According to HSE, Ca3CdNb2O9 [P-3m1, trigonal] (same cell size and shape as Ca3FeNb2O9) has a calculated band gap of 3.95 eV.
According to DD-r2SCANH, Br2GeI [C2/m, monoclinic] has a calculated band gap of 4.45 eV.
At the r²SCAN level, Br3PbTl [Pnma, orthorhombic] shows a calculated band gap of 2.86 eV.
At the sX-LDA level, GeNaSb [P63mc, hexagonal] (remark: doubtful: the gap is so narrow that the bands may be crossed or inverted) shows a calculated band gap of 0.08 eV.
According to LDA, Co3IrNi2Ru2 [Pmmm, orthorhombic] (under biaxial strain of -0.75% in the (001) plane) has a calculated band gap of 0.00 eV.
At the HSE level, BaCs2F2SrTe2 [P4mm, tetragonal] (under 1.5 GPa) shows a calculated band gap of 1.89 eV.
According to r2SCAN+D3(BJ), S2W [P-6m2, hexagonal] has a calculated band gap of 1.22 eV. Experiment gives S2W (P-6m2) an optical gap of 1.97 eV (film, 1 layer, optical absorption edge).
At the r²SCAN level, CrInTe4 [P2/m] (-1.5% uniaxial strain along [010]) shows a calculated band gap of 0.00 eV.
At the mBJ level, AsMg2O6Y [R3, rhombohedral] (R3 ordering, 100% unlike pairs) shows a calculated band gap of 5.63 eV.
At the HISS level, Cu3In2Sn3 [R-3m, rhombohedral] (same cell size and shape as Ag3In2Sn3) (remark: doubtful: it relaxed to a cell whose proportions differ from the given one's by over 8%) shows a calculated band gap of 0.00 eV.
At the HSE level, CaO4Sc2 [Pnma, orthorhombic] (uniaxial strain ε = +4.5% along [010]) shows a calculated band gap of 5.20 eV.
At the GGA-PBEsol level, AsAuSe2Y4 [P2/m, monoclinic] (uniaxial strain ε = +1.6% along [010]) shows a calculated band gap of 0.00 eV.
According to HSE12s, GeH3F [P21/c] has a calculated band gap of 7.23 eV.
According to GW (G0W0@r2SCAN), Mg4CdTe5 [P3m1] has a calculated band gap of 2.84 eV.
According to vdW-DF-cx, Pt3Ge [I4/mcm] (at 9 GPa) has a calculated band gap of 0.00 eV.
According to r²SCAN, CdTa2O6 [C2/m] has a calculated band gap of 4.31 eV.